Calculations on wurtzite aluminum nitride with r2SCAN+rVV10 yield a computed smallest direct gap of 4.917 eV. As measured, it has a band gap of 6.1 eV. With WC+SOC, we obtain for cubic perovskite RbZnF3 [Pm-3m] (+1.5% biaxial strain in the (111) plane, other dimensions held) a computed smallest direct gap of 4.423 eV. Calculations on HfSi5N8 [R-3m] (on the lattice of GeSi5N8) with r²SCAN yield a computed smallest direct gap of 2.404 eV. With HSE06@PBE, we obtain for PbAlS2F [P4/mmm] (+6.75% shear strain between [001] and [100]) a computed smallest direct gap of 1.158 eV. Calculations on Cd2MgSe3 [I-4m2] with HSE yield a computed smallest direct gap of 2.186 eV. Calculations on InY2AlN4 [P-4m2] (-0.5% uniaxial strain along [100]) with GGA-PBEsol (remark: doubtful: the gap is so narrow that the bands may be crossed or inverted) yield a computed smallest direct gap of 0.799 eV. With PBE0@PBE, we obtain for 2H-WS2 [P63/mmc] a computed smallest direct gap of 2.958 eV. In experiments on it, the smallest direct gap is 1.97 eV (roughly, as the A exciton's energy, at an unstated temperature, by spectroscopic ellipsometry, on exfoliated multilayer flakes). Calculations on MgScGaO4 [R3m] with mBJ yield a computed smallest direct gap of 5.432 eV. With HSEsol, we obtain for Pb5SeTe4 [I4/mmm] a computed smallest direct gap of 0.886 eV. Calculations on InGa2Al3N6 [Cm] (+1% uniaxial strain along [001]) with HSE06@PBE yield a computed smallest direct gap of 3.158 eV. With PBE0, we obtain for ZrGeSi4N8 [I-4] a computed smallest direct gap of 4.393 eV. Calculations on Sr6GaN5 [P63/mcm] (+2% biaxial strain in the (0001) plane) with GGA-PBEsol yield a computed smallest direct gap of 0.302 eV. With HSE06@PBE, we obtain for germania (GeO2) [C2/c] (-0.5% biaxial strain in the (001) plane) a computed smallest direct gap of 5.566 eV. As measured, unstrained GeO2 (rutile, P42/mnm) has a band gap of 4.68 eV. Calculations on ScInCd2Al2O8 [Pm] with r²SCAN yield a computed smallest direct gap of 2.196 eV. With rSCAN, we obtain for HfSn2S6 [C2/m] a computed smallest direct gap of 1.274 eV. With HSEsol, we obtain for Pb2TiSnO6 [Pmm2] a computed smallest direct gap of 3.020 eV. With HSE, we obtain for C [Fd-3m] a computed smallest direct gap of 6.977 eV. Experimentally, it has a smallest direct gap of 7.3 eV (diamond, Γ25'v to Γ15c). With HSE03, we obtain for R8 silicon (+1% biaxial strain in the (0001) plane) a computed smallest direct gap of 1.371 eV. Experimentally, unstrained Si (Fd-3m) has a smallest direct gap of 3.38 eV (298 K, approximate, transition at zone centre, electromodulation reflectance). With GGA-PBEsol, we obtain for MgLu2S4 [Fd-3m] (started as I41/amd) a computed smallest direct gap of 1.838 eV. With GLLB-SC, we obtain for Pb2AlNbO6 [P4/mmm] a computed smallest direct gap of 2.115 eV. With LDA, we obtain for PTO (PbTiO3) [Pm-3m] (on the lattice of PbSnO3) a computed smallest direct gap of 1.687 eV. Calculations on PtPdSe4 [P21/c] with rev-vdW-DF2 (remark: doubtful: the gap is so narrow that the bands may be crossed or inverted) yield a computed smallest direct gap of 0.450 eV. Calculations on GaAl5P3As3 [P3m1] (+1% biaxial strain in the (0001) plane) with PBEsol+D3(BJ) yield a computed smallest direct gap of 1.504 eV. Calculations on ScGaS3 [P3m1] with PBE+D3(BJ) yield a computed smallest direct gap of 1.300 eV.